DFT results

compound & space group & theory & enthalpy of formation [eV atom⁻¹] & experiment \\
\hline
monoclinic La$_8$PdZn$_2$ & C2/m & DFT (r2SCAN) & -0.3 & - \\
La2Cu3Zn2 & C2/m & DFT (r2SCAN) & -0.2 & - \\
cubic Y$_6$Mg$_{23}$Pt & Fm$\bar{3}$m & DFT (r2SCAN) & -0.2 & - \\
triclinic C$_{12}$H$_{14}$CdN$_4$O$_6$ & P$\bar{1}$ & r2SCAN+rVV10 & -0.4 & - \\
triclinic Ba$_8$Bi$_6$O$_{21}$ & P$\bar{1}$ & DFT (r2SCAN) & -2.1 & - \\
B2 ScAg & Pm$\bar{3}$m & DFT (r2SCAN) & -0.3 & formation enthalpy = -52.5 kJ/mol \\
triclinic Tl$_2$SiTe$_3$ & P$\bar{1}$ & r2SCAN+rVV10 & -0.2 & - \\
monoclinic MgCoGa$_2$ & P2$_1$/c & DFT (r2SCAN) & -0.2 & - \\
triclinic NiCr$_3$(PO$_4$)$_6$ & P1 & r2SCAN+U & -2.0 & - \\
orthorhombic Ba$_5$Au$_2$Ga$_2$ & Cmce & DFT (r2SCAN) & -0.6 & - \\
monoclinic Na$_2$Ag$_2$NiCl$_6$ & C2/m & r2SCAN+U+rVV10 & -1.2 & - \\
orthorhombic Sr$_2$ZnSb$_2$ & Cmc2$_1$ & r2SCAN+rVV10 & -1.0 & - \\
CsKThBr6 & P-31c & r2SCAN+rVV10 & -2.0 & - \\
tetragonal CdFePa$_2$O$_8$ & I$\bar{4}$ & DFT (r2SCAN) & -2.8 & - \\
orthorhombic Sc$_5$MgAu$_6$ & Immm & DFT (r2SCAN) & -0.8 & - \\
orthorhombic Cs$_5$Au$_2$O & Cmcm & DFT (r2SCAN) & -0.6 & - \\
monoclinic Ba$_6$Pd$_2$As & C2/m & r2SCAN+rVV10 & -0.6 & - \\
Li2ScO2F & Pmmn & DFT (r2SCAN) & -3.2 & - \\
triclinic Sr$_6$Fe$_5$O$_{15}$ & P1 & r2SCAN+U & -2.3 & - \\
monoclinic CuWO$_4$ & P2$_1$/c & r2SCAN+U & -1.7 & CuWO4 (P-1): formation enthalpy = -1105 kJ/mol (298 K) \\
rhombohedral Li$_6$FeO$_6$ & R$\bar{3}$ & r2SCAN+U & -1.8 & - \\
trigonal HoTmO$_2$(CN$_2$) & P3m1 & DFT (r2SCAN) & -2.5 & - \\
tetragonal Sc$_4$Au$_5$In & P4/mmm & DFT (r2SCAN) & -0.8 & - \\
hexagonal Zr$_5$Si$_3$Bi & P6$_3$/mcm & DFT (r2SCAN) & -0.6 & - \\
tetragonal (NH$_4$)$_2$OsBr$_6$ & I4/mmm & r2SCAN+rVV10 & -0.5 & - \\
monoclinic Sr$_3$Pd$_3$Si & C2/m & DFT (r2SCAN) & -0.7 & - \\
monoclinic RbLiBi$_2$Mo$_4$O$_{16}$ & C2/c & DFT (r2SCAN) & -2.0 & - \\
tetragonal TiVMoRh & P4mm & DFT (r2SCAN) & -0.4 & - \\
monoclinic Zr$_6$Al$_2$S & P2$_1$/c & DFT (r2SCAN) & -0.6 & - \\
tetragonal Y$_5$Sb$_4$S & I4/m & r2SCAN+rVV10 & -1.6 & - \\
orthorhombic V$_{12}$Fe$_3$Co & Pmmm & DFT (r2SCAN) & -0.1 & - \\
Au6Ga2Al & C2/m & DFT (r2SCAN) & -0.2 & - \\